First-principles data

| compound | symmetry | case | functional | remark | result | measured |
|---|---|---|---|---|---|---|
| FeCoNi2 | F-43m | - | PBEsol | - | electronic DOS in a window of about ±0.2 eV centered on the Fermi energy 1.151 states/eV per atom; Fermi-surface average of vF 2.155 10⁵ m/s; spin polarization P close to the Fermi level -70.34 %; maximum site-projected spin moment 2.732 μ_B | - |
| 1T-PdS2 | - | - | LDA | - | electronic DOS in a window of about ±0.2 eV centered on the Fermi energy 0.333 states/eV per atom; Fermi-surface average of vF 4.919 10⁵ m/s | - |
| B2 LuAu | - | - | revPBE+D3(BJ)+SOC | - | electronic DOS in a window of about ±0.2 eV centered on the Fermi energy 0.495 states/eV per atom; Fermi-surface average of vF 6.763 10⁵ m/s | - |
| Ti2CN | R-3m | - | WC | - | electronic DOS in a window of about ±0.2 eV centered on the Fermi energy 0.333 states/eV per atom; Fermi-surface average of vF 5.930 10⁵ m/s | - |
| SnSTe | R3m | - | rev-vdW-DF2 | - | electronic DOS in a window of about ±0.2 eV centered on the Fermi energy 0.642 states/eV per atom; Fermi-surface average of vF 5.828 10⁵ m/s | - |
| AgCuAl | P3m1 | 6 GPa | MS2 | - | electronic DOS in a window of about ±0.2 eV centered on the Fermi energy 0.294 states/eV per atom; Fermi-surface average of vF 9.261 10⁵ m/s | - |
| CSi5 | P3m1 | - | r²SCAN | - | electronic DOS in a window of about ±0.2 eV centered on the Fermi energy 0.064 states/eV per atom; Hill shear modulus 73.29 GPa; Hill Young's modulus EH 179.6 GPa; C11 189.7 GPa; C12 55.44 GPa; C13 55.09 GPa | - |
| TiWO5 | Amm2 | +4.5% [100]/[010] shear strain | PBEsol | - | electronic DOS in a window of about ±0.2 eV centered on the Fermi energy 0.088 states/eV per atom; energy difference ΔE with respect to the unstrained lattice 5.302 meV/atom; shear stress σs 2.910 GPa | - |
| Sr2HfNbO6 | P4/mmm | uniaxial strain ε = +0.75% along [001] | PBE | - | electronic DOS in a window of about ±0.2 eV centered on the Fermi energy 0.278 states/eV per atom; energy difference ΔE with respect to the unstrained lattice 0.653 meV/atom; stress along the uniaxial loading direction (positive for tension) 2.234 GPa | - |
| B1 VC | - | - | PBE+SOC | - | electronic DOS in a window of about ±0.2 eV centered on the Fermi energy 0.571 states/eV per atom; Fermi-surface average of vF 4.642 10⁵ m/s | - |
| double perovskite Ba2ZnOsO6 | - | - | PBEsol | - | electronic DOS in a window of about ±0.2 eV centered on the Fermi energy 0.486 states/eV per atom; spin polarization P close to the Fermi level 86.35 %; maximum site-projected spin moment 1.251 μ_B | - |
| NiPd | Pm-3m | - | PBEsol | - | electronic DOS in a window of about ±0.2 eV centered on the Fermi energy 1.473 states/eV per atom; Fermi-surface average of vF 2.837 10⁵ m/s; maximum site-projected spin moment 0.805 μ_B | - |
| rock-salt CuO | - | at the lattice parameters of NiO | r²SCAN | - | electronic DOS in a window of about ±0.2 eV centered on the Fermi energy 0.718 states/eV per atom; Fermi-surface average of vF 4.715 10⁵ m/s | - |
| LaFeGe3 | I4mm | - | LDA | - | electronic DOS in a window of about ±0.2 eV centered on the Fermi energy 0.479 states/eV per atom | - |
| SrGa2Al2 | C2/m | - | PBE | - | electronic DOS in a window of about ±0.2 eV centered on the Fermi energy 0.247 states/eV per atom | - |
| Ba2FeNbO6 | P4/mmm | -2% biaxial strain in the (110) plane | r2SCAN+rVV10 | not the ground state | electronic DOS in a window of about ±0.2 eV centered on the Fermi energy 0.129 states/eV per atom; spin polarization P close to the Fermi level -41.97 %; maximum site-projected spin moment 3.991 μ_B | - |
| L12 FeNi3 | Pm-3m | under uniaxial strain of +1.5% in the [111] direction, other dimensions fixed | PBE | - | electronic DOS in a window of about ±0.2 eV centered on the Fermi energy 0.772 states/eV per atom; Fermi-surface average of vF 3.112 10⁵ m/s; spin polarization P close to the Fermi level -61.02 %; maximum site-projected spin moment 2.916 μ_B; energy difference ΔE with respect to the unstrained lattice 2.543 meV/atom; stress along the uniaxial loading direction (positive for tension) 5.092 GPa | unstrained FeNi3 (Pm-3m): ordered moment 2.97 μB (for Fe, neutron diffraction) |
| RuBr3 | P63/mcm | (0001) biaxial strain, ε = +1.2% | r2SCAN+D3(BJ) | - | electronic DOS in a window of about ±0.2 eV centered on the Fermi energy 0.705 states/eV per atom; energy difference ΔE with respect to the unstrained lattice 0.480 meV/atom; average in-plane stress (tensile positive) 0.355 GPa | - |
| Fe | Fm-3m | +1.6% equibiaxial strain in (001), other strain components zero | PBEsol | doubtful | electronic DOS in a window of about ±0.2 eV centered on the Fermi energy 1.708 states/eV per atom; Fermi-surface average of vF 3.595 10⁵ m/s; energy difference ΔE with respect to the unstrained lattice 10.56 meV/atom; average in-plane stress (tensile positive) 10.55 GPa | - |
| Ir3Rh | C2/m | +2.25% [100]/[010] shear strain | PBE | - | electronic DOS in a window of about ±0.2 eV centered on the Fermi energy 1.037 states/eV per atom; energy difference ΔE with respect to the unstrained lattice 3.682 meV/atom; shear stress σs 3.563 GPa | - |
| NaTl-type LiGa | - | - | PBEsol | doubtful | electronic DOS in a window of about ±0.2 eV centered on the Fermi energy 0.139 states/eV per atom; direction-averaged Drude plasma frequency 3.041 eV; product of resistivity and electron mean free path, averaged over directions 38.24 10⁻¹⁶ Ω m² | - |
| CoCu | P-6m2 | under uniaxial strain of +1.6% in the [11-20] direction, other dimensions fixed | PBEsol | - | electronic DOS in a window of about ±0.2 eV centered on the Fermi energy 1.047 states/eV per atom; Fermi-surface average of vF 3.107 10⁵ m/s; spin polarization P close to the Fermi level -68.07 %; maximum site-projected spin moment 1.706 μ_B; energy difference ΔE with respect to the unstrained lattice 1.614 meV/atom | - |
| Ta3ZrC4 | Cmmm | at the lattice parameters of Ta3TiC4 | PBEsol | - | electronic DOS in a window of about ±0.2 eV centered on the Fermi energy 0.288 states/eV per atom | - |
| AuIn | P4/mmm | - | PBEsol+D3(BJ) | - | electronic DOS in a window of about ±0.2 eV centered on the Fermi energy 0.276 states/eV per atom; Fermi-surface average of vF 13.03 10⁵ m/s | - |